1. 2H-AgAlO₂: DFT-PBEsol volume 11.0 Å³ per atom; vs experimental value: volume = 11.09 Å³/atom (diffraction)
2. monoclinic ordered WS₁.₅Se₀.₅ (Cm), sheet, 1-layer-thick film: PBE+D3(BJ) ⟨dNN⟩ 2.429 Å, height difference Δz between the highest and lowest atoms 3.526 Å, unit-cell edge length a 3.190 Å, b-axis lattice constant 11.04 Å
3. orthorhombic H1 Na1 O1 (Pbcm), neutral missing O atom, 24-atom supercell, elemental reference states: optB88-vdW (remark: doubtful: it includes the strain energy of another functional's geometry) defect formation energy 3.98 eV
4. monoclinic Co3 Ni1 Si8 (C2/m), neutral missing Co atom (site 2 of 2), 36-atom supercell, elemental reference states: DFT-PBEsol defect formation energy 2.65 eV
5. monoclinic ordered GeS₀.₂Te₀.₈ (Cm), (010) face, thickness t = 8.3 Å: DFT-PBE valence band maximum below the vacuum level 4.82 eV
6. Co1 Ti1, (110) film, approximately 8 Å thick: DFT (LDA) electronic density of states near the Fermi level (within about 0.2 eV) 0.918 states/eV per atom, largest on-site spin moment 0.000 μ_B
7. CdH2O2, sheet: DFT-r2SCAN valence band maximum below the vacuum level 4.67 eV
8. monoclinic Nb5 S2 Te2 (C2/m): LAK (remark: doubtful: it includes the strain energy of another functional's geometry) formation enthalpy -0.60 eV/atom